Computed values

DFT (PBEsol) gives Ca3Au2 (P-3m1) a resistivity times mean free path, ρλ (in the basal plane) of 19.78 10⁻¹⁶ Ω m², a resistivity times mean free path, ρλ (along c) of 14.65 10⁻¹⁶ Ω m², a Poisson's ratio (Hill average) of 0.333, a longitudinal speed of sound in a polycrystal of 3.151 km/s, a transverse speed of sound in a polycrystal of 1.577 km/s and an elastic Debye temperature of 175.4 K.
DFT-LDA predicts that BSCl (P21/m) has a formation energy of -0.76 eV per atom.
HSE06 hybrid DFT predicts that InPS4 (I-4) (+0.5% uniaxial strain along [001]) has a theoretical smallest direct gap of 3.652 eV. In experiments on unstrained InPS4 (I-4), the band gap is 3.44 eV.
LAK gives Cs2KIrBr6 (Fm-3m) a formation energy of -1.56 eV per atom.
r2SCAN meta-GGA gives ordered Hf0.5Ti0.5Au (P4mm) (remark: without LO-TO splitting) a highest zone-center phonon frequency of 253 cm⁻¹.
PBEsol+DMFT gives Nb3WAl2 (P4/mmm) a theoretical band gap of 0.00 eV.
r2SCAN meta-GGA gives HfTiMnCo (P4mm) a density of states within about 0.2 eV of the Fermi level of 0.431 states/eV per atom and a mean Fermi velocity of 3.121 10⁵ m/s.
PET-OMat-S (machine-learned potential) predicts that Ti3Ru3GeSi2 (P-62m) has an elastic constant C44 of 92.77 GPa, a Poisson's ratio (Hill average) of 0.329, a longitudinal speed of sound in a polycrystal of 6.293 km/s, a transverse speed of sound in a polycrystal of 3.176 km/s and an elastic Debye temperature of 432.2 K.
PET-MAD-S 1.6 (machine-learned potential) gives Pd6Cu2AgZn3 (P-1) a formation energy of -0.29 eV per atom.
r2SCAN meta-GGA predicts that Cs3K3BrCl2I3 (Cm) (remark: doubtful) has a hole mass (harmonic mean over directions) of 1.662 m_e.
DFT-LDA predicts that arsenopyrite-type FeAsTe (-2% uniaxial strain along [010]) has an energy relative to the unstrained cell of 6.968 meV/atom and a uniaxial stress, positive in tension of -6.528 GPa.
HSE06 hybrid DFT predicts that In4NSb2As (Pmm2) has a longitudinal speed of sound in a polycrystal of 3.915 km/s, a transverse speed of sound in a polycrystal of 2.084 km/s and an elastic Debye temperature of 229.5 K.
DFT (PBEsol) predicts that ordered Sr0.5Ca0.5AgAuSi2 (C222) has a volume of 18.9 Å³ per atom.
r2SCAN+SOC predicts that Pb4Mg3Se2Te5 (R3m) has a theoretical smallest direct gap of 0.672 eV.
optB88-vdW gives ordered V2Se0.75S0.25 (I4mm) a density of states within about 0.4 eV of the Fermi level of 0.790 states/eV per atom.
PET-OMat-S (machine-learned potential) gives Li2CdSiSe4 (I-4) (-1.6% uniaxial strain along [100]) a volume of 24.8 Å³ per atom.